formula; space group; system; experiment; functional; calculated VBM–CBM gap [eV]
AuCd; P-6m2; (11-20) surface, 7.6 Å film; -; PBEsol; 0.00
NiS; -; freestanding sheet; -; PBE; 0.00
SnAsSe3; R-3; sheet, 1 layer; -; rev-vdW-DF2; 0.64
cubic Ag2O; Pn-3m; (111) surface, 8.1 Å film; bulk Ag2O (Pn-3m): band gap = 1.4 eV (direct, approximate); HSEsol; 1.56
Cs2SnI6; Fm-3m; -; -; HSE06@PBE; 0.96
LaAu(110) surface; Pm-3m; 10.5 Å film; -; PBE; 0.00
3R-MoSe2; R3m; -; MoSe2 (R3m): optical gap = 1.54 eV (nanostructure, 1 layer, photoluminescence); HSE06@PBE; 1.16
rock-salt NaCl; Fm-3m; -; band gap = 9.1 eV; HSE06@PBE; 6.30
Sb8Te3Se2S7; Pm; -; -; PBEsol+D3; 0.49
Pd4GeSi; C2/m; (100) surface, 13.2 Å film; -; PBE; 0.00
Li5Sn2(0001) surface; R-3m; 6.6 Å film; -; LDA; 0.00
HgZnSe2(10-10) surface; P63mc; 7.2 Å film; -; PBEsol; 0.70